Calculated properties

According to PBE+D3(BJ), Ti₂N₂ClBr (space group Pmm2, orthorhombic) (biaxially strained by -1.5% in the (001) plane) (remark: without LO-TO splitting) has a highest zone-center phonon frequency of 684 cm⁻¹.

At the PBEsol level, Li3Au (space group Fm-3m) (remark: without LO-TO splitting) shows a highest zone-center phonon frequency of 376 cm⁻¹.

At the AM05 level, trinickel silicide (Ni₃Si) (space group Pm-3m, cubic) ((001) plane strained biaxially by +2%, remaining dimensions unchanged) (remark: without LO-TO splitting) shows a highest zone-center phonon frequency of 340 cm⁻¹.

According to PET-OMat-S (machine-learned potential), tin tungsten oxide (SnWO₅) (space group Amm2, orthorhombic) (remark: without LO-TO splitting) has a highest zone-center phonon frequency of 863 cm⁻¹.

At the MACE-MPA-0 (machine-learned potential) level, La₂PN (space group P4/mmm, tetragonal) (remark: without LO-TO splitting) shows a highest zone-center phonon frequency of 245 cm⁻¹.

At the SevenNet-l3i5 (machine-learned potential) level, the Pt-Ag-Cu compound Pt₂AgCu₅ (space group Cmmm, orthorhombic) (remark: without LO-TO splitting) shows a highest zone-center phonon frequency of 221 cm⁻¹.

At the PET-OMat-S+D3(BJ) (machine-learned potential) level, a sheet of ZrSnSe4 (+3% biaxial strain in its plane) (remark: without LO-TO splitting) shows a highest zone-center phonon frequency of 239 cm⁻¹.

According to PBEsol, the Mo-Rh compound MoRh (space group R-3m, rhombohedral) (biaxially strained by -1% in the (0001) plane) (remark: without LO-TO splitting) has a highest zone-center phonon frequency of 189 cm⁻¹.

According to GFN1-xTB (tight binding), SnSi3 (space group R3m) (on the lattice of GeSi3) (remark: without LO-TO splitting) has a highest zone-center phonon frequency of 512 cm⁻¹.

According to PBE, SiSn (space group P6₃mc, hexagonal) (+2% uniaxial deformation along [1-100], cell otherwise fixed) (remark: without LO-TO splitting) has a highest zone-center phonon frequency of 329 cm⁻¹.

At the PBE level, rubidium lanthanum sulfide (RbLaS₂) (space group R-3m, rhombohedral) (remark: without LO-TO splitting) shows a highest zone-center phonon frequency of 234 cm⁻¹.

According to PET-OMAD-S (machine-learned potential), B2 ZrRu (space group Pm-3m, cubic) (at 10 gigapascals) (remark: without LO-TO splitting) has a highest zone-center phonon frequency of 204 cm⁻¹.

As measured, unstrained Ba2MgWO6 (Fm-3m) has a highest zone-centre phonon of 807 cm⁻¹ (300 K, Raman spectroscopy). According to PBEsol, double perovskite barium magnesium tungstate (space group Fm-3m, cubic) (biaxially strained by -0.8% in the (001) plane) (remark: without LO-TO splitting) has a highest zone-center phonon frequency of 817 cm⁻¹.

At the PET-OMat-S (machine-learned potential) level, Al₃P₂Sb (space group P3m1, trigonal) (remark: without LO-TO splitting) shows a highest zone-center phonon frequency of 417 cm⁻¹.

According to PET-OMAD-S (machine-learned potential), potassium titanium arsenide (K₂TiAs₂) (space group Ibam, orthorhombic) (remark: without LO-TO splitting) has a highest zone-center phonon frequency of 373 cm⁻¹.

At the PET-OMat-S (machine-learned potential) level, PbSi₄C₅ (space group I-4, tetragonal) (remark: without LO-TO splitting) shows a highest zone-center phonon frequency of 801 cm⁻¹.